First-principles data

Task: estimate the GGA-PBEsol result for NbSiC2 in P-4m2.
Answer: average volume per atom 12 Å^3/atom

Q: What does GGA-PBEsol give for CSi5Sn2 in Cm?
A: The average volume per atom is 20 Å^3/atom.

Q: What does GGA-PBEsol give for AlInN2 in P3m1?
A: The average volume per atom is 13 Å^3/atom.

Q: What does GGA-PBEsol give for hafnium zirconate in Pc?
A: The average volume per atom is 11 Å^3/atom.

Q: What does PET-MAD-S 1.6 (machine-learned potential) give for sodium yttrium chloride in R-3?
A: The average volume per atom is 27 Å^3/atom.
Experiment gives Na3YCl6 (P21/c) a volume of 25.23 Å³/atom (293 K, diffraction).

Q: What does GGA-PBE give for AlGa2N3 in Cmc2_1?
A: The average volume per atom is 11 Å^3/atom.

Task: estimate the MEAM (force field) result for CaMg in R-3m.
Answer: average volume per atom 32 Å^3/atom

Task: estimate the MS2 result for Cd5HgS6 in Pm.
Answer: average volume per atom 25 Å^3/atom